Computed values

We ran PET-OMat-S (machine-learned potential) on C6Si5Ti in P3m1 and found that its V/N is 11 A^3/atom. When AlAsGaN in Cc (cell parameters taken from GaAlNP) is calculated with PBEsol, the theoretical energy gap is 1.3 eV. We ran HSE06 on AuGa in P6_3/mmc and found that its V/N is 19 A^3/atom. As measured, AuGa (Pnma) has a volume of 17.14 Å³/atom (diffraction). When MgSc2Pd3 in P4/mmm is calculated with PBEsol, the V/N is 17 A^3/atom. When double perovskite La2LiNbO6 (under +3% shear between [001] and [010]) is calculated with PET-OMAD-S+D3(BJ) (machine-learned potential), the total energy per atom referenced to zero strain is 2.198 meV/atom and the σ_shear is 1.841 GPa. We ran PBEsol on Li5PS in P4/mmm and found that its V/N is 14 A^3/atom. We ran MACE-MPA-0 (machine-learned potential) on SrTa2S6 in P-31m and found that its bulk modulus is 44 GPa. When CdSSeZn in Pmm2 is calculated with PBE0, the theoretical energy gap is 2.7 eV. Measurements on Cd0.5Zn0.5S0.5Se0.5 (wurtzite, P63mc) find a band gap of 2.43 eV (film, 300 K, optical transmission).